We ran DFT-PBEsol on Ge4 Ni1 Pd3 (space group Pm) (at 2.5 GPa) and found that its volume is 14.9 Å³ per atom.

When Al1 As2 Ga2 Sb1 (space group P3m1) is calculated with PET-OMat-S (machine-learned potential), the volume is 25.7 Å³ per atom.

We ran PET-OMat-S (machine-learned potential) on Co1 Fe3 Ni8 (space group Pmmm) and found that its volume is 11.0 Å³ per atom.

When Cr1 Mo1 N2 (space group P63/mmc) (P-3m1 order with 25% unlike pairs) is calculated with MACE-MPA-0 (machine-learned potential), the volume is 9.2 Å³ per atom.

We ran DFT-PBEsol on Fe2 Mn1 (space group P-3m1) (-3% biaxial strain in the (0001) plane) and found that its volume is 10.3 Å³ per atom.

When C2 La1 Nb1 (space group P4/mmm) is calculated with DFT-PBE, the volume is 14.9 Å³ per atom.

We ran AM05 on Cd1 Mg1 S1 Se1 (space group P3m1) and found that its volume is 26.0 Å³ per atom.

When Cs1 I6 Pb2 Rb1 (space group P4/mmm) (at 6 GPa) is calculated with PET-MAD-S 1.6 (machine-learned potential), the volume is 40.7 Å³ per atom.

We ran DFT-PBE on I1 Mg1 Sc1 Te2 (space group I-4m2) and found that its volume is 35.5 Å³ per atom.

When LiAg3H4F8 (space group R-3m) is calculated with DFT (LDA), the volume is 11.6 Å³ per atom.

We ran DFT (LDA) on O2 Sn1 Zn1 (space group P4mm) (at 4.5 GPa) and found that its volume is 13.9 Å³ per atom.

We ran GFN1-xTB (tight binding) on C3 Ge1 Si3 Sn1 (space group P3m1) and found that its volume is 14.3 Å³ per atom.

We ran DFT (LDA) on CsCl-type NiAl (-0.8% biaxial strain in the (111) plane) and found that its volume is 11.3 Å³ per atom. In experiments on unstrained NiAl (Pm-3m), the volume is 11.96 Å³/atom (diffraction).

When I1 Pb2 Sb1 (space group P3m1) is calculated with DFT-PBE, the volume is 42.6 Å³ per atom.

When Sr2Au3Sb3O8 (space group R32) is calculated with SevenNet-l3i5 (machine-learned potential), the volume is 15.9 Å³ per atom.

We ran PET-OMAD-S (machine-learned potential) on Al7 In2 Ni6 (space group R3) (-2.4% uniaxial strain along [1-100]) and found that its volume is 14.2 Å³ per atom.